Simulation summary

With rVV10, we obtain for C7H6ClNO4S (space group P-1) (uniaxial strain ∥ [001]: -1.5%) (remark: doubtful: the cell may not be fully relaxed) a theoretical band gap of 2.46 eV.
With WC, we obtain for C20F14N4 (space group P-1) (3 GPa) a theoretical lowest direct band-gap energy E_dir of 1.530 eV.
With r²SCAN, we obtain for Hf2V2SiGe (space group Cmcm) a heat of formation of -0.73 eV atom⁻¹.
With PET-MAD-S 1.6 (machine-learned potential), we obtain for BaLaAgSe3 (space group P2_1/m) a cell volume per atom of 30.3 Å³/atom.
In the lab, Sr2YNbO6 (P21/c) at ambient pressure shows a volume of 14.05 Å³/atom (293 K, diffraction). Calculations on strontium yttrium niobate (space group P2_1/c) (8 GPa) with CHGNet 0.3.0 (machine-learned potential) yield a cell volume per atom of 13.8 Å³/atom.
With PET-MAD-S 1.6 (machine-learned potential), we obtain for CaAg4P2 (space group Cmmm) a cell volume per atom of 18.5 Å³/atom.
Calculations on BaTaIrO6 (space group P312) with r²SCAN yield a maximum site-projected spin moment of 1.191 μB.
With HISS+SOC, we obtain for Ca2Pt2Zn (space group Immm) a theoretical band gap of 0.00 eV.
With r²SCAN, we obtain for TeSe3O (space group P1) (+4.5% uniaxial strain along [010]) (remark: doubtful: the cells may differ in a second way, such as a distortion that only some of them made, so their differences needn't come from the stated change) a CBM effective mass of 1.25 m_0.
Calculations on Pb2Sn2HgS5 (space group Cm) ((001) biaxial strain, ε = +1%) with HSE yield a cell volume per atom of 26.3 Å³/atom.
With r2SCAN+rVV10, we obtain for CuInGe2O6 (space group R3) a density of states within about 0.2 eV of the Fermi energy of 0.436 states/eV per atom.
With r²SCAN, we obtain for Ba5Ga5Sn (space group P-6m2) (-2.4% biaxial strain in the (0001) plane) a strain component in the direction normal to (0001) of 1.895 %.
With PET-MAD-S 1.6 (machine-learned potential), we obtain for TaW4MoN6 (space group P-6m2) a heat of formation of -0.41 eV atom⁻¹.
Calculations on La5Bi4As (space group Immm) with r²SCAN yield a cell volume per atom of 35.4 Å³/atom.
Calculations on Hf2FeIn (space group P4/mmm) with GGA-PBEsol (remark: without LO-TO splitting) yield an ω_max(Γ) of 199 cm-1.
Calculations on Ni3AlZn2Ga (space group C2/m) ((010) biaxial strain, ε = -2.4%) with r²SCAN yield a cell volume per atom of 12.6 Å³/atom.
Calculations on Ru4CuRh3Co6 (space group Pm) with GGA-PBEsol yield an average distance from the Cu site to its 12 nearest neighbors of 2.607 Å.
With HSE, we obtain for LuCoGe3 (space group I4mm) (remark: without LO-TO splitting) an ω_max(Γ) of 324 cm-1.
In experiments on unstrained C (Fd-3m), the volume is 5.67 Å³/atom (diffraction). Calculations on carbon (space group R-3m) (uniaxial strain ∥ [0001]: -0.5%) with DFT-LDA yield a cell volume per atom of 8.8 Å³/atom.
Calculations on Ir2Pd2CoNi3Si4 (space group Pmm2) with BEEF-vdW (remark: doubtful: it includes the strain energy of another functional's geometry) yield a heat of formation of -0.53 eV atom⁻¹.
With r²SCAN, we obtain for HfVRuNi (space group P4mm) a density of states within about 0.2 eV of the Fermi energy of 0.990 states/eV per atom and a mean Fermi velocity ⟨vF⟩ of 2.427 10⁵ m/s.
Calculations on NaScRuH6 (space group F-43m) with RPA@r2SCAN (remark: doubtful: it includes the strain energy of another functional's geometry) yield a heat of formation of -0.41 eV atom⁻¹.
Calculations on FeCo2PtN (space group P4/mmm) (+2% biaxial strain in the (001) plane) with TPSS yield a density of states within about 0.2 eV of the Fermi energy of 0.680 states/eV per atom, a spin polarization P close to the Fermi level of -68.92 % and a maximum site-projected spin moment of 2.542 μB.
With PBEsol+DMFT, we obtain for RuIrO4 (space group Pmn2_1) ((001) biaxial strain, ε∥ = +2.4%, ε⊥ = 0) a theoretical band gap of 0.00 eV.
With r²SCAN, we obtain for VSiC2 (space group P3m1) a density of states within about 0.4 eV of the Fermi energy of 0.354 states/eV per atom.
Calculations on Zr6C2N (space group P-31m) with HSE (remark: without LO-TO splitting) yield an ω_max(Γ) of 594 cm-1.
Calculations on Ni3Cd (space group Pmm2) (in the Ni3Ag lattice) with r²SCAN yield a density of states within about 0.2 eV of the Fermi energy of 1.026 states/eV per atom, a mean Fermi velocity ⟨vF⟩ of 2.662 10⁵ m/s, a spin polarization P close to the Fermi level of -61.46 % and a maximum site-projected spin moment of 0.681 μB.
When SrO (Fm-3m) is measured, the Debye temperature is 446 K (rock salt, calorimetric, from very high temperature heat capacity). Calculations on B1 strontium monoxide with B3PW91 yield a Debye characteristic temperature from elastic data of 439.1 K.
With BEEF-vdW, we obtain for famatinite-type In3GaAs4 (space group I-42m) (+3% uniaxial strain along [001], other dimensions held) an E_strain of 5.511 meV atom⁻¹ and a tension-positive uniaxial stress of 2.069 GPa.
Calculations on Mg5RhAg (space group P4/mmm) with r2SCAN+SOC yield a cell volume per atom of 19.6 Å³/atom.
With GGA-PBEsol, we obtain for Li2CN2 (space group I4/mmm) (+0.5% biaxial strain in the (001) plane) a lowest zone-center optical phonon frequency (negative if imaginary) of 287.6 cm-1, an average high-frequency dielectric constant of 2.751, a static refractive index n(0) averaged over directions of 1.659 and a birefringence n∥ − n⊥ relative to the optic axis of 0.452.
With GGA-PBEsol, we obtain for IrNiPd4 (space group Amm2) (remark: doubtful: two programs disagree under PBEsol) a net magnetic moment μ of 0.32 μB per atom.